| Crystal | Space group | Case | experiment | Theory | Remark | Result |
|---|---|---|---|---|---|---|
| TlZnF3 | #221 | - | - | PBEsol | - | lowest optical phonon frequency at Γ (imaginary shown as negative) 73.76 1/cm; mean electronic dielectric constant ε_∞ 3.547; average lattice thermal conductivity at 300 K 1.670 W/(m·K); mean phonon thermal conductivity κ_ph at 300 K, excluding phonon-isotope scattering 1.675 W/(m·K); directionally averaged long-wavelength refractive index 1.883; extraordinary minus ordinary refractive index 0.000 |
| ordered Mg0.5Hg0.5Se | #8 | - | - | HSE06 | - | average distance between Se and its 4 nearest neighbours 2.626 angstrom |
| CsBiTe2 | #166 | - | - | DD-RSH-CAM | - | calculated bandgap 1.56 eV |
| Zr2Pt2Se7Te | #156 | - | - | r2SCAN+D3(BJ) | - | length of lattice vector a 3.789 angstrom; c-axis lattice parameter 23.12 angstrom; density ρ 7.237 g/cc; average distance from each atom to its closest neighbor 2.621 angstrom; distance from zirconium to the closest atom in its first coordination shell 2.687 angstrom; distance from zirconium to the furthest atom in its first coordination sphere 2.696 angstrom |
| Cs2Na3LiAsP | #6 | - | - | SG4 | doubtful | directional harmonic mean hole mass ⟨1/m_h*⟩⁻¹ 0.987 m_0 |
| Y2ZrZn | P4mm | on the lattice of Sc2ZrZn | - | r2SCAN | doubtful | ρ(300 K) 122.9 μΩ cm |
| Ge2Bi2S5 | #164 | - | - | r2SCAN+rVV10 | without LO-TO splitting | highest optical phonon frequency at Γ 281 1/cm |
| tetragonal zircon bismuth vanadate | - | under uniaxial strain of +4.5% in the [001] direction, other dimensions fixed | - | r2SCAN50 | - | calculated direct band gap 6.793 eV |
| Hf3ZrCN3 | Pmmm | - | - | PET-OMAD-S (machine-learned potential) | - | formation energy per atom -1.76 eV/atom |
| HfThCl8 | I-4m2 | +0.5% biaxial strain in the (110) plane | - | r2SCAN | - | calculated bandgap 3.77 eV |
| B2 PdCu | - | - | - | rSCAN | - | density of states within about 0.2 eV of the Fermi energy 0.837 states/eV per atom; Fermi velocity averaged over the Fermi surface 3.419 10⁵ m/s |
| RbCuS | #63 | - | - | r2SCAN | - | mean atomic volume 33.7 Å^3/atom |
| CaCdBr2 | #166 | - | - | r2SCAN+rVV10+SOC | - | calculated direct band gap 2.199 eV |
| LiF (lithium fluoride) | #194 | - | LiF (rock salt, Fm-3m): band gap = 13.7 eV (mostly low-temperature values) | PBEsol | - | calculated direct band gap 7.587 eV |
| YAlCO | #186 | - | - | WC | - | formation energy per atom -1.71 eV/atom |
| perovskite bismuth indate | #33 | (001) plane strained biaxially by +1.2% | - | PBEsol | without LO-TO splitting | highest optical phonon frequency at Γ 559 1/cm |
| La2HfO5 | #15 | - | - | PBEsol | - | formation energy per atom -3.52 eV/atom |
| ordered Mg0.25Zn0.75O | #6 | - | Mg0.25Zn0.75O (alloy, P63mc): band gap = 3.83 eV (film, optical absorption) | r2SCAN | - | calculated bandgap 1.80 eV |
| ordered AuBr1.5Cl0.5 | #6 | - | - | BEEF-vdW | doubtful: it relaxed to a cell whose proportions differ from the given one's by over 8% | calculated bandgap 0.00 eV |
| B2NP | #26 | - | - | PBEsol | - | formation energy per atom -0.46 eV/atom |
| Ga3P2As | #21 | - | - | PBEsol | - | formation energy per atom -0.37 eV/atom |
| Al5InAs6 | #162 | under uniaxial strain of -3% in the [1-100] direction, other dimensions fixed | - | PBEsol | - | density of states within about 0.4 eV of the Fermi energy 0.292 states/eV per atom; energy relative to the unstrained structure 6.476 meV atom⁻¹; uniaxial stress (tension positive) -3.779 GPa |
| KTaAs2 | #122 | (001) plane strained biaxially by +1.6% | - | optB88-vdW | - | calculated direct band gap 0.697 eV |
| Rb2CdO2 | #72 | constrained to the Rb2ZnO2 lattice | - | PBEsol | without LO-TO splitting | highest optical phonon frequency at Γ 482 1/cm |
| CsOsF6 (cesium hexafluoroosmate(V)) | #148 | +1.5% uniaxial deformation along [1-100] | - | HSE06 | doubtful: two programs disagree under PBEsol | distance from cesium to the closest atom in its first coordination shell 3.192 angstrom; distance from cesium to the furthest atom in its first coordination sphere 3.385 angstrom; average transverse strain -0.255 % |
| LiInTe2 (lithium indium telluride) | #166 | - | LiInTe2 (tetragonal, I-42d): band gap = 1.5 eV (direct) | HSE06 | - | calculated bandgap 0.25 eV |
| Na3Sr3P2Sb | #189 | - | - | PBEsol | doubtful | ε_s 20.4 |
| ordered CdS0.25Se0.75 | #47 | - | - | PBEsol | - | density ρ 6.898 g/cc; average distance from each atom to its closest neighbor 2.759 angstrom; length of lattice vector a 3.933 angstrom; b lattice parameter 5.580 angstrom; c-axis lattice parameter 7.883 angstrom; average distance from the Cd site to its 6 nearest neighbors 2.786 angstrom |
| HfZnAl2 | #65 | - | - | r2SCAN+rVV10 | - | mean atomic volume 16.2 Å^3/atom |
| Sc2InGaN4 | #156 | - | - | mTASK | - | calculated bandgap 2.30 eV |
| In2AlGaS4 | C2 | - | - | r2SCAN | - | directionally averaged long-wavelength refractive index 2.453 |
| CaCu4Tl | #216 | - | - | HSE06 | without LO-TO splitting | highest optical phonon frequency at Γ 222 1/cm |